DFT results

Formula	Space group	Case	experiment	Functional	Remark	Result
shandite (Pb2Ni3S2)	-	(0001) face	-	the study of adsorption in HSE06+D4 (starting from r2SCAN's structures)	-	HSE06+D4 adsorption energy of hydrogen -0.22 eV; energy of adsorption of CO from the D4-corrected HSE06 hybrid functional -1.17 eV; HSE06-D4 adsorption energy of H relative to that of CO 0.95 eV
Y2Si2O7	P21/m	-	-	DFT-HSE06	-	calculated minimum direct band gap 7.21 eV
HfCo3B2	P6/mmm	-	volume = 10.27 Å³/atom (diffraction)	DFT-r2SCAN	-	mean atomic volume 10 Å^3/atom
Lu8O11	P1	-	-	DFT-r2SCAN	-	shear modulus G 69 GPa; Young's modulus E 178 GPa
Pb2Ca11Ge17O48	P1	-	-	DFT-HSE06	-	calculated electronic band gap 3.5 eV
Yb4BaTe5	R-3m	-	-	DFT-HSE06	-	calculated minimum direct band gap 1.32 eV
nordenskiöldine (CaSnB2O6)	-	-	-	DFT-HSE06	-	calculated minimum direct band gap 6.24 eV; calculated band gap in the presence of spin-orbit coupling 5.88 eV
GaIr5Sc4	P4/mmm	-	-	DFT-r2SCAN	-	ΔEf -1.0 eV atom⁻¹
SrAs2O6	P-31m	-	-	SCAN	-	net magnetization 0.0 Bohr magnetons per atom
Na2Ti4O9	P21/m	-	-	DFT-HSE06	-	calculated electronic band gap 4.9 eV
LaAc3O9	R3c	-	-	DFT-HSE06	-	calculated electronic band gap 4.1 eV
Na2DyTcO6	P21/c	(011) surface	-	DFT-r2SCAN	4f levels left out	ionization potential 5.0 eV